Calculated properties

lithium manganese fluoride (Li₂MnF₆) [#162] by DFT (PBEsol) => net spin moment 0.33 Bohr magnetons per atom
Ti3MoIrCu5 [Amm2], at 8 GPa by LAK => electronic density of states near the Fermi level (within about 0.2 eV) 0.621 states/eV per atom
tantalum oxide (Ta₂O₅) [#65], +4.5% biaxial strain in the (001) plane by DFT (PBE) => unit cell dimension a 4.045 Å, cell parameter along the b axis 13.74 Å, c-axis lattice parameter 3.872 Å, mass per unit volume 6.819 g cm⁻³, mean nearest-neighbour distance 1.989 Å, minimum first-shell distance around O 1.937 Å; vs observed: unstrained Ta2O5 (phase not stated): density 7.8 g/cm³
erniggliite (Tl₂As₂SnS₆), -1.2% biaxial strain in the (0001) plane by DFT (PBE) => volume 26.7 Å3/atom; vs observed: unstrained Tl2As2SnS6 (P-3): volume 25.17 Å³/atom (diffraction)
potassium mercury bismuth fluoride (K₂HgBiF₆) [#225] by WC => electronic DOS g(E_F) 0.317 states/eV per atom
ordered Cd₀.₂Zn₀.₈S [#156], -1% biaxial strain in the (0001) plane by mBJ => electron effective mass m* 0.41 m0
BiTeI, sheet, -0.75% biaxial strain in its plane by DFT-LDA => energy difference ΔE with respect to the unstrained lattice 0.755 meV atom⁻¹, mean normal membrane stress (tension positive) -0.315 N/m
strontium titanium niobium oxide (Sr₂TiNbO₆) [#123], +0.8% biaxial strain in the (100) plane by DFT-LDA => electronic density of states near the Fermi level (within about 0.2 eV) 0.213 states/eV per atom
lead tin titanium oxide (Pb₂SnTiO₆) [#99] by DFT (PBE) => calculated band gap 1.11 eV
Ni-Pd compound Ni₃Pd [#225], at 4 GPa by DFT (PBE) => electronic density of states near the Fermi level (within about 0.2 eV) 1.516 states/eV per atom, spin polarisation near the Fermi level -64.06 %, max. atomic spin moment m_s 0.651 μB
GaPO4 [I-4] by DFT-LDA => volume 14.2 Å3/atom; vs observed: GaPO4 (P3121): volume 12.60 Å³/atom (173 K, diffraction)
Co-In-Bi compound Co₄InBi [#187], at 12 GPa by PET-OMat-S (machine-learned potential) => volume 13.5 Å3/atom
yttrium aluminum nitride (YAlN₂) [#156] by mBJ => orientationally averaged effective hole mass (harmonic average) 2.314 m0
Mn-Fe-Al compound MnFeAl₂ [#123], -1.5% uniaxial strain along [100] by DFT (PBE) => electronic density of states near the Fermi level (within about 0.2 eV) 0.782 states/eV per atom, average band velocity magnitude at E_F 2.678 10⁵ m/s, spin polarisation near the Fermi level -59.41 %, max. atomic spin moment m_s 2.207 μB
indium aluminum antimonide (In₂AlSb₃) [#44] by DFT (PBE) => volume 34.5 Å3/atom
ordered Sc₀.₅In₀.₅N [#166], +4.5% uniaxial strain along [1-100] by HSE06+D3(BJ) => calculated minimum direct band gap 3.039 eV
InGaN2 [P3m1], -1% uniaxial strain along [0001] by PET-OMAD-S (machine-learned potential) => energy difference ΔE with respect to the unstrained lattice 1.058 meV atom⁻¹, σ (uniaxial, tension positive) -2.476 GPa
CdI2-type MgI2 [P-3m1] by r²SCAN+D3(BJ) => lowest q = 0 optical phonon frequency ν_opt (minus sign if imaginary) 66.94 cm⁻¹
TiVCN [#123], -2% uniaxial strain along [001] by DFT (PBEsol) => electronic density of states near the Fermi level (within about 0.2 eV) 0.519 states/eV per atom, average band velocity magnitude at E_F 5.036 10⁵ m/s, σ (uniaxial, tension positive) -13.75 GPa
Fe-Co-Mn compound Fe₃CoMn₃ [#8] by PET-OMat-S (machine-learned potential) => bulk modulus K 99 GPa
ordered Ge₀.₂₅Si₀.₇₅O₂ [#12] by rSCAN => orientationally averaged effective hole mass (harmonic average) 1.253 m0
WVS2Se2 [P3m1], +3% biaxial strain in the (0001) plane by PBE+D3(BJ) => strain along the (0001) plane normal -1.094 %
copper cadmium oxide (Cu₅CdO₆) [#8] by DFT (PBE) => electronic density of states near the Fermi level (within about 0.4 eV) 0.476 states/eV per atom
sodium zinc arsenide (NaZnAs) [#129] by DFT (PBEsol) => lowest q = 0 optical phonon frequency ν_opt (minus sign if imaginary) 66.67 cm⁻¹